Simulation summary

| Formula | Space group | experiment | Method | Remark | Result |
|---|---|---|---|---|---|
| 4Ha-TaSe2 | - | - | r²SCAN+D4 | the magnetic order is undecided | largest atomic moment 0.41 μB; magnetisation 0.14 T; size of the spin polarisation at Fermi level 38 %; lead of parallel spins over the best other order 1 meV per magnetic atom |
| Eu2SiN3 | Cmce | - | r²SCAN | - | largest atomic moment 6.46 μB; magnetisation 1.81 T; size of the spin polarisation at Fermi level 100 %; lead of parallel spins over the best other order 15 meV per magnetic atom |
| Sr16SbSi7O32 | P1 | - | r²SCAN0 | the magnetic order is undecided | largest atomic moment 0.18 μB; magnetisation 0.01 T |
| PuNi2Si2 | I4/mmm | - | r²SCAN | - | largest atomic moment 4.80 μB; magnetisation 0.00 T; size of the spin polarisation at Fermi level 0.00 %; lead of parallel spins over the best other order -49 meV per magnetic atom |
| Ca12Fe8Zr7TiSi4O48 | P-1 | - | r²SCAN+U | - | largest atomic moment 3.78 μB; magnetisation 0.00 T; lead of parallel spins over the best other order -11 meV per magnetic atom |
| Ti3PdO | I4/mcm | - | r²SCAN | the magnetic order is undecided | largest atomic moment 0.39 μB; magnetisation 0.23 T; size of the spin polarisation at Fermi level 18 %; lead of parallel spins over the best other order 4 meV per magnetic atom |
| Pb7MnGa16Te16Se16 | C2 | - | HSEsol | the magnetic order is undecided | largest atomic moment 4.51 μB; magnetisation 0.04 T |
| TbCuAsO | P4/nmm | - | HSE06 | 4f moments left out | largest atomic moment 0.05 μB; magnetisation 0.03 T |
| La2Fe2Co15 | R-3m | - | r²SCAN | - | largest atomic moment 2.94 μB; magnetisation 1.41 T; size of the spin polarisation at Fermi level 58 %; lead of parallel spins over the best other order 118 meV per magnetic atom |
| RhPt2 | I4/mmm | - | r²SCAN | - | largest atomic moment 1.17 μB; magnetisation 0.52 T; size of the spin polarisation at Fermi level 11 %; lead of parallel spins over the best other order 11 meV per magnetic atom |
| CaRuO3 | Pnma | - | r²SCAN | - | largest atomic moment 1.14 μB; magnetisation 0.41 T; size of the spin polarisation at Fermi level 100 %; lead of parallel spins over the best other order 36 meV per magnetic atom |
| HfCoPt2 | P4/mmm | - | r²SCAN | - | largest atomic moment 1.61 μB; magnetisation 0.00 T; size of the spin polarisation at Fermi level 0.00 %; lead of parallel spins over the best other order -64 meV per magnetic atom |
| Ca12Fe8Zr7Si5O48 | P-1 | - | r²SCAN+U | - | largest atomic moment 3.78 μB; magnetisation 0.00 T; lead of parallel spins over the best other order -14.6 meV per magnetic atom |
| V3Sb4 | C2/m | - | r²SCAN+rVV10 | - | largest atomic moment 2.03 μB; magnetisation 0.00 T; size of the spin polarisation at Fermi level 0.00 % |
| langasite Ba3Fe3NbSi2O14 | - | ordered moment 4.04 μB (for Fe, 1.5 K, neutron powder diffraction) | HSE06 | the magnetic order is undecided | largest atomic moment 3.83 μB; magnetisation 0.17 T; lead of parallel spins over the best other order -17 meV per magnetic atom |
| C15 LaRu2 | - | - | r²SCAN | the magnetic order is undecided | largest atomic moment 0.58 μB; magnetisation 0.00 T; size of the spin polarisation at Fermi level 0.00 %; lead of parallel spins over the best other order -1 meV per magnetic atom |
| Fe3AlSi2 | P6/mmm | - | r²SCAN | - | largest atomic moment 1.96 μB; magnetisation 0.00 T; size of the spin polarisation at Fermi level 0.00 %; lead of parallel spins over the best other order -38 meV per magnetic atom |
| NiIn15Se16S8 | Cm | - | r²SCAN+rVV10 | - | largest atomic moment 1.46 μB; magnetisation 0.00 T; lead of parallel spins over the best other order -4 meV per magnetic atom |
| ZrFe3 | P63/mmc | - | r²SCAN | - | largest atomic moment 2.57 μB; magnetisation 1.32 T; size of the spin polarisation at Fermi level 68 % |
| Dy5CoBi2 | Pnma | - | r²SCAN+rVV10 | 4f moments left out; the magnetic order is undecided | largest atomic moment 0.75 μB; magnetisation 0.01 T; size of the spin polarisation at Fermi level 37 %; lead of parallel spins over the best other order 2 meV per magnetic atom |
| Gd3MgO | Pm-3m | - | r²SCAN | - | largest atomic moment 7.08 μB; magnetisation 0.00 T; size of the spin polarisation at Fermi level 0.00 %; lead of parallel spins over the best other order -16 meV per magnetic atom |
| VFe15P64 | C2 | - | r²SCAN | the magnetic order is undecided | largest atomic moment 1.72 μB; magnetisation 0.03 T; lead of parallel spins over the best other order -1 meV per magnetic atom |
| Cr4Al | I4/m | - | r²SCAN | - | largest atomic moment 2.46 μB; magnetisation 0.00 T; lead of parallel spins over the best other order -300 meV per magnetic atom |
| Sr3Zr4V(AsO4)8 | C2 | - | r²SCANh | the magnetic order is undecided | largest atomic moment 2.36 μB; magnetisation 0.05 T |
| CoPd15Se32 | P-1 | - | r²SCAN | the magnetic order is undecided | largest atomic moment 1.15 μB; magnetisation 0.01 T; lead of parallel spins over the best other order 0.0 meV per magnetic atom |
| BaMn(PO4)F2 | P21/c | - | r²SCAN+U | - | largest atomic moment 3.33 μB; magnetisation 0.00 T; lead of parallel spins over the best other order -5 meV per magnetic atom |
| InCrO3 | R3c | InCrO3 (Pnma): ordered moment 2.5 μB (for Cr, at 1.5 K, by neutron diffraction, on a polycrystal) | r²SCAN+rVV10 | the magnetic order is undecided | largest atomic moment 2.43 μB; magnetisation 0.64 T; lead of parallel spins over the best other order -1 meV per magnetic atom |
| distorted infinite-layer CaFeO2 | - | - | r²SCAN | - | largest atomic moment 3.23 μB; magnetisation 0.00 T; lead of parallel spins over the best other order -102 meV per magnetic atom |
| Ca2MnF6 | P42/mnm | - | r²SCAN+U | the magnetic order is undecided | largest atomic moment 4.29 μB; magnetisation 0.43 T; lead of parallel spins over the best other order 0.0 meV per magnetic atom |
| MoSi15F64 | P-43m | - | rev-vdW-DF2 | the magnetic order is undecided | largest atomic moment 0.95 μB; magnetisation 0.02 T |
| beta-NiC2O4 | - | - | HSE06 | - | largest atomic moment 1.72 μB; magnetisation 0.00 T; lead of parallel spins over the best other order -16 meV per magnetic atom |
| Zr3Ti2Si3 | P63/mcm | - | r²SCAN | - | largest atomic moment 0.27 μB; magnetisation 0.00 T; size of the spin polarisation at Fermi level 0.00 %; lead of parallel spins over the best other order -5 meV per magnetic atom |